Computed values

The (001) facet of galena (PbS) (slab thickness = 18.0 Å) was studied in GGA-PBE, where its valence band maximum below the vacuum level equals 4.47 eV. In the lab, PbS (Fm-3m) shows an ionisation energy of 5 eV (photoemission threshold).
Silicon incorporated on the germanium sublattice in a sheet of Sb2Ge3O9 (substituted fraction x = 1/6) was studied in WC, where its valence band maximum below the vacuum level equals 6.39 eV.
Within PW91, a nanosheet of Ge2SSe in #11 (2-layer stack) is found to have a valence band maximum below the vacuum level of 4.70 eV. As measured, Ge2SSe (alloy, Pnma) has an ionisation energy of 5.6 eV (XPS).
fluorite CaF2(110) surface (slab thickness = 9.4 Å) was studied in GGA-PBEsol, where its valence band maximum below the vacuum level equals 6.63 eV. Measurements on CaF2 (Fm-3m) find an ionisation energy of 11.96 eV (printed as work function, counted from valence band top).
A nanosheet of InGaTe2 in #186 (2-layer stack) was studied in HSE06@PBE (remark: doubtful), where its valence band maximum below the vacuum level equals 5.22 eV.
Within GGA-PBE, the (11-20) surface of InGa2Al2As5 in R3m (4.1 Å film) is found to have a valence band maximum below the vacuum level of 5.33 eV.
The (101) surface of TlSe-type InTlTe2 in I4/mcm (10.8 Å film) was studied in optB88-vdW (remark: doubtful: the cells may differ in a second way, such as a distortion that only some of them made, so their differences needn't come from the stated change), where its valence band maximum below the vacuum level equals 4.47 eV.
SnSiO4(010) surface in #65 (slab thickness = 9.7 Å) was studied in WC, where its valence band maximum below the vacuum level equals 7.07 eV.
Within r2SCAN+D4+SOC, a (11-20)-oriented film of ZnSe (ca. 8 Å thick, outermost selenium exchanged for sulfur) is found to have a valence band maximum below the vacuum level of 6.25 eV.
Within r2SCAN+D3(BJ), InAlP2(100) surface in #115 (slab thickness = 18.0 Å) is found to have a valence band maximum below the vacuum level of 5.54 eV.
YAlN2(11-20) surface in #156 (slab thickness = 5.2 Å) was studied in GGA-PBEsol, where its valence band maximum below the vacuum level equals 3.82 eV.
Within PBE+D3(BJ), Cd5S3SeTe(11-20) surface in #160 (slab thickness = 8.5 Å) is found to have a valence band maximum below the vacuum level of 5.63 eV.
A sheet of GeBiSbTe2Se2 was studied in GGA-PBE, where its valence band maximum below the vacuum level equals 5.55 eV.
Within PBE+D3(BJ), a nanosheet of BiSbTe3 in #160 (layer number N = 1) is found to have a valence band maximum below the vacuum level of 5.05 eV.
Within WC, the (100) surface of Mg3F2Br4 in I4/mmm (7.7 Å film) is found to have a valence band maximum below the vacuum level of 7.22 eV.
Within PBEsol+U, Cu2InAlO4(11-20) surface in #164 (slab thickness = 6.1 Å) is found to have a valence band maximum below the vacuum level of 5.10 eV.
CdHgSeTe(11-20) surface in #160 (slab thickness = 8.9 Å) was studied in AM05, where its valence band maximum below the vacuum level equals 5.24 eV.
KScO2(11-20) surface in #166 (slab thickness = 8.0 Å) was studied in DFT-LDA, where its valence band maximum below the vacuum level equals 4.00 eV.
Within DFT-LDA, Si2CGe(100) surface in #31 (slab thickness = 10.2 Å) is found to have a valence band maximum below the vacuum level of 4.97 eV.
Within HSE, neutral nitrogen on the boron site in a sheet of BN (32 atoms/cell) (remark: doubtful) is found to have a valence band maximum below the vacuum level of 5.30 eV.
NaAlSi(100) surface in #129 (slab thickness = 8.2 Å) was studied in PBE+D3(BJ), where its valence band maximum below the vacuum level equals 3.47 eV.
Within GGA-PBE, SrH2(111) surface in #225 (slab thickness = 13.5 Å) is found to have a valence band maximum below the vacuum level of 4.07 eV.
Pb2TeS(110) surface in #123 (slab thickness = 9.4 Å) was studied in rev-vdW-DF2, where its valence band maximum below the vacuum level equals 4.42 eV.
Within HSE, a (101) film of GeO2 (about 7 Å thick, with Se for the outermost O) is found to have a valence band maximum below the vacuum level of 5.79 eV.